Calculated properties

At the BEEF-vdW level, the Sr-Ca-Rh compound SrCa3Rh (space group P-1) shows a density of states within about 0.4 eV of the Fermi level of 0.720 states/eV per atom.
According to hybrid DFT (HSE06), Sn substituting for In in Au5In (space group R32) (1 in 4) (remark: doubtful) has a density of states within about 0.4 eV of the Fermi level of 0.266 states/eV per atom.
At the SG4 level, an Al substitutional (AlW) (12-fold site) in β-W (1 out of 32) shows a density of states within about 0.4 eV of the Fermi level of 0.460 states/eV per atom.
According to SOGGA, Ba3Cu4P4 (space group P-3m1) has a density of states within about 0.4 eV of the Fermi level of 0.446 states/eV per atom.
At the hybrid DFT (HSE06) level, the Ti-Ru-Al compound Ti6Ru7Al16 (space group Fm-3m) shows a density of states within about 0.4 eV of the Fermi level of 0.556 states/eV per atom.
At the HISS level, CoAl4 (space group I4/mmm) shows a density of states within about 0.4 eV of the Fermi level of 0.303 states/eV per atom.
According to DFT (r2SCAN), Mn substituting for Mg (site 6 of 6) in Mg4YCu (space group Cmmm) (1 in 32) has a density of states within about 0.4 eV of the Fermi level of 0.506 states/eV per atom, a spin polarisation near the Fermi level of -1.92 %, a net spin moment of the cell of 4.116 μB and a largest spin moment on one atom of 4.361 μB.
According to rev-vdW-DF2, A15 Ta3Sn has a density of states within about 0.4 eV of the Fermi level of 1.002 states/eV per atom.
According to DFT (r2SCAN), As on the Si site (AsSi) (next to 1 Ge, 4 Si and 5 W) in W3GeSi5 (space group Fmm2) (1 out of 15) has a density of states within about 0.4 eV of the Fermi level of 0.151 states/eV per atom.
At the r²SCAN+rVV10 level, Ba3Fe2O5Te (space group P4/mmm) (remark: not the ground state) shows a density of states within about 0.4 eV of the Fermi level of 0.315 states/eV per atom, a spin polarisation near the Fermi level of -55.26 % and a largest spin moment on one atom of 3.849 μB.
At the hybrid DFT (HSE06) level, Se on the O site (SeO) in rutile-type RuO2 (1 out of 16) shows a density of states within about 0.4 eV of the Fermi level of 0.284 states/eV per atom.
At the DFT (r2SCAN) level, neutral interstitial O (O_{i}) in SrPt3Si2 (strontium platinum silicide) (space group P63/mmc) (36 atoms per supercell) (remark: doubtful) shows a density of states within about 0.4 eV of the Fermi level of 0.403 states/eV per atom.
According to r²SCAN+D3(BJ), the neutral Mo self-interstitial (Mo_{i}) in Sr4MoAlO8 (strontium molybdenum aluminum oxide) (space group Cmmm) (28 atoms per supercell) has a density of states within about 0.4 eV of the Fermi level of 0.122 states/eV per atom, a spin polarisation near the Fermi level of 99.73 % and a net spin moment of the cell of 8 μB.
At the r²SCAN+rVV10 level, Mg on the Cu site (MgCu) (site 2 of 2) in Ni-Ag-Cu-Al compound Ni2Ag2Cu2Al9 (space group P3m1) (1 out of 6) shows a density of states within about 0.4 eV of the Fermi level of 0.233 states/eV per atom.
According to hybrid DFT (HSE06), Si substituting for C in Nb3Mo3CN5 (space group P3m1) (1 in 4) has a density of states within about 0.4 eV of the Fermi level of 0.327 states/eV per atom.
According to hybrid DFT (HSE06), La2Cr4SiGe3C2 (space group I4mm) has a density of states within about 0.4 eV of the Fermi level of 0.345 states/eV per atom, a spin polarisation near the Fermi level of 11.35 % and a largest spin moment on one atom of 2.007 μB.
According to WC, MnO (manganese oxide) (space group P42/mmc) has a density of states within about 0.4 eV of the Fermi level of 0.534 states/eV per atom, a spin polarisation near the Fermi level of 8.12 % and a largest spin moment on one atom of 3.487 μB. Measurements on MnO (Fm-3m) find an ordered moment of 4.61 μB (for Mn, at 2 K, by neutron diffraction, on a powder).
According to OFR2, Ir on the Co site (IrCo) (12-fold site) in Co4N (cobalt nitride) (space group Pm-3m) (1 out of 32) has a density of states within about 0.4 eV of the Fermi level of 1.048 states/eV per atom, a spin polarisation near the Fermi level of -72.29 %, a net spin moment of the cell of 50.42 μB and a largest spin moment on one atom of 2.021 μB.
According to HSEsol, Au on the Pd site (AuPd) in Ba-La-Pd-Ga compound BaLaPd2Ga2 (space group P-3m1) (1 out of 8) has a density of states within about 0.4 eV of the Fermi level of 0.647 states/eV per atom.
According to SOGGA, the Rh-Sn compound Rh2Sn (space group Pnma) has a density of states within about 0.4 eV of the Fermi level of 0.749 states/eV per atom.
At the DFT-PBEsol level, Zn on the Pt site (Zn_{Pt}) (site 2 of 2) in V-W-Pt compound VWPt6 (space group P-6m2) (1 out of 18) shows a density of states within about 0.4 eV of the Fermi level of 0.806 states/eV per atom, a spin polarisation near the Fermi level of 9.82 %, a net spin moment of the cell of 0.824 μB and a largest spin moment on one atom of 0.354 μB.
According to hybrid DFT (HSE06), Cu on the Pt site (CuPt) in PtAs (platinum arsenide) (space group P-3m1) (1 out of 18) has a density of states within about 0.4 eV of the Fermi level of 0.323 states/eV per atom.
According to DFT-PBEsol, Cl on the Te site (ClTe) in Zr2N2Te (space group P63/mmc) (1 out of 6) has a density of states within about 0.4 eV of the Fermi level of 0.113 states/eV per atom.
At the DFT (LDA) level, a neutral Ta-site vacancy (VTa) (site 3 of 3) in ordered TaAs0.4P0.6 (space group P-6m2) (30 atoms per supercell) shows a density of states within about 0.4 eV of the Fermi level of 0.511 states/eV per atom.
According to r²SCAN+SOC, Mg on the W site (MgW) in WGe2 (tungsten germanide) (space group I4/mmm) (1 out of 9) has a density of states within about 0.4 eV of the Fermi level of 0.242 states/eV per atom.
At the hybrid DFT (HSE06) level, neutral antisite La on the Zn sublattice (LaZn) in La-Zn-Ga compound LaZnGa3 (space group I4mm) (25 atoms per supercell) shows a density of states within about 0.4 eV of the Fermi level of 0.259 states/eV per atom.
At the vdW-DF2 level, Mo substituting for Fe (next to 7 Fe, 3 Ni and 4 P) in Fe2NiP (space group P1) (1 in 16) shows a density of states within about 0.4 eV of the Fermi level of 0.846 states/eV per atom, a spin polarisation near the Fermi level of -20.98 %, a net spin moment of the cell of 28.11 μB and a largest spin moment on one atom of 2.237 μB.
According to hybrid DFT (HSE06), a neutral Sr vacancy in Ba3SrPt3 (space group R-3) (28-atom cell) has a density of states within about 0.4 eV of the Fermi level of 0.432 states/eV per atom.
According to DFT (r2SCAN), Cu substituting for Pd (next to 6 Au and 6 Pd) in Pd5Au6 (space group C2/m) (1 in 15) has a density of states within about 0.4 eV of the Fermi level of 0.634 states/eV per atom.
At the DFT (r2SCAN) level, the Cr-Ni compound Cr3Ni5 (space group Cmmm) (remark: doubtful) shows a density of states within about 0.4 eV of the Fermi level of 1.052 states/eV per atom, a spin polarisation near the Fermi level of 20.10 % and a largest spin moment on one atom of 2.667 μB.
At the mTASK level, neutral antisite Ga on the In sublattice (GaIn) (next to 4 P) in In3GaP2Sb2 (space group R3m) (32 atoms per supercell) shows a density of states within about 0.4 eV of the Fermi level of 0.022 states/eV per atom.
At the vdW-DF-cx level, the Sc-Cu-Bi compound Sc2Cu2Bi (space group P4/mbm) shows a density of states within about 0.4 eV of the Fermi level of 0.584 states/eV per atom.